formula, space group, system, functional, remark, result, measured
cubic Hf4Co7Ge6, "Im-3m, #229", +4.5% shear deformation between [110] and [001], SevenNet-l3i5 (machine-learned potential), -, strain energy Es 5.237 meV atom⁻¹; tangential stress 2.642 GPa, -
corundum-type indium sesquioxide, -, -, PBE, -, average volume per atom 13.2 Å³/atom, volume 12.61 Å³/atom (diffraction)
monoclinic MgZnSi2N4, "P2_1, #4", -, HSE06@PBE, -, calculated smallest valence-to-conduction band gap at the same k-point 5.312 eV, -
Sn3S2Se4, -, "sheet, +1.6% biaxial strain in its plane", HSE06, doubtful, ionization potential 6.63 eV, -
rhombohedral Sn2SiC, "R3m, #160", at 4 GPa, r2SCAN+rVV10, -, average volume per atom 18.9 Å³/atom, -
hexagonal MnFeGe, "P6_3/mmc, #194", +2.25% shear deformation between [1-100] and [0001], PBEsol, -, calculated Eg 0.00 eV, -
anti-K2NiF4-type Ca4Bi2O, -, uniaxial [001] strain of -1.5%, PBEsol, -, strain energy Es 1.553 meV atom⁻¹; uniaxial stress (tension positive) -1.209 GPa, -
cubic indium monosulfide, "Fm-3m, #225", -, r2SCAN, -, E_f -0.56 eV per atom, InS (Pnnm): formation enthalpy -138.1 kJ/mol (298.15 K)
Ni2CuSn, F-43m, at 3 GPa, r2SCAN, -, density of states within about 0.2 eV of the Fermi energy 0.519 states/eV per atom; avg. Fermi velocity vF 6.568 10⁵ m/s, -
tetragonal InGaSb2, "P4/mmm, #123", -, SevenNet-0 (machine-learned potential), without LO-TO splitting, ω_max(Γ) 95 1/cm, -
orthorhombic Mg2SnSe3, "Immm, #71", -, PBE+D3(BJ), -, me* 0.29 m0, -
monoclinic MgP2TiSe6, "C2, #5", -, PBE+D3(BJ), not the ground state, E_f -0.54 eV per atom, -
wurtzite boron nitride, -, biaxially strained by +3% in the (0001) plane, LDA, -, lowest zone-center optical phonon frequency (negative if imaginary) 471.4 1/cm; one-third of the trace of the high-frequency dielectric tensor 4.621, unstrained BN (phase not stated): electronic permittivity 4.5 (optical dielectric constant)
orthorhombic Zr4HfSe10, "Immm, #71", -, LDA, doubtful: it includes the strain energy of another functional's geometry, E_f -1.06 eV per atom, -
cubic GaAl3N4, "P-43m, #215", biaxially strained by +1% in the (001) plane, WC, -, strain energy Es 1.660 meV atom⁻¹; mean in-plane normal stress in the tension-positive convention 2.561 GPa, -
hexagonal Pt6GeSi2, "P-6, #174", at 9 GPa, PBEsol, -, cell parameter a 6.498 Å; c-axis lattice parameter 3.480 Å; density 16.95 g/cm3; mean nearest-neighbour distance 2.448 Å, -
W4S7Se, Pm, -1.6% biaxial strain in the (001) plane, PBE+D3(BJ), -, cell parameter a 5.399 Å; b-axis lattice constant 3.118 Å; c-axis lattice parameter 12.30 Å; density 8.328 g/cm3; mean nearest-neighbour distance 2.407 Å; shortest bond length from W to its first coordination sphere 2.392 Å, -
L21 Co2FeAl, -, -, PW91, doubtful, density of states within about 0.2 eV of the Fermi energy 0.262 states/eV per atom; spin polarization around the Fermi energy 61.12 %, -
δ-GaSe, P63mc, -, PBE+D3(BJ), -, cell parameter a 3.779 Å; c-axis lattice parameter 31.84 Å; density 5.016 g/cm3; mean nearest-neighbour distance 2.467 Å, "a = 3.755, c = 31.99 Å (hexagonal, c = 32.0 A polytype); GaSe (phase not stated): density 5.03 g/cm³ (298 K)"
orthorhombic Ta2NbGe6, "C222, #21", -, PET-OMat-S (machine-learned potential), -, average volume per atom 16.5 Å³/atom, -
trigonal SnSi5, "P3m1, #156", -, PET-OMat-S (machine-learned potential), -, second-order elastic constant C44 41.91 GPa, -
Ni2MnTl, Fm-3m, -, PET-OMat-S (machine-learned potential), -, E_f 0.15 eV per atom, -
monoclinic MgScGaSnN4, "Pm, #6", biaxially strained by +3.6% in the (100) plane, PET-OMAD-S (machine-learned potential), -, strain energy Es 22.53 meV atom⁻¹; mean in-plane normal stress in the tension-positive convention 7.053 GPa, -
monoclinic Mo4SSeTe6, "Pm, #6", uniaxial [010] strain of -0.75%, HSE06@PBE, -, calculated smallest valence-to-conduction band gap at the same k-point 1.254 eV, -
rhombohedral La4Zr3O12, "R-3, #148", -, TPSS, doubtful: it includes the strain energy of another functional's geometry, E_f -3.52 eV per atom, -
monoclinic Ge3Si3N8, "C2, #5", biaxially strained by +3% in the (001) plane, PBE+D3, -, calculated Eg 2.44 eV, -
cubic BaPbTi2O6, "Fm-3m, #225", -, PET-OMAD-S+D3(BJ) (machine-learned potential), -, lowest zone-center optical phonon frequency (negative if imaginary) -125.6 1/cm, -
K3Au3Sb2, R-3m, -0.75% uniaxial strain along [0001], PET-OMat-S (machine-learned potential), -, lowest zone-center optical phonon frequency (negative if imaginary) 25.79 1/cm, -
cubic MnPtSb, "F-43m, #216", -, r2SCAN, -, lowest zone-center optical phonon frequency (negative if imaginary) 162.7 1/cm, -
orthorhombic GaAlB2N4, "Pmm2, #25", -, HSE06@PBE, -, calculated smallest valence-to-conduction band gap at the same k-point 3.814 eV, -
hexagonal RuPt, "P-6m2, #187", at 8 GPa, rev-vdW-DF2, -, density of states within about 0.2 eV of the Fermi energy 1.368 states/eV per atom; avg. Fermi velocity vF 3.666 10⁵ m/s, -
NbSbBr, P3m1, -, PBE+D3(BJ), -, average volume per atom 23.1 Å³/atom, -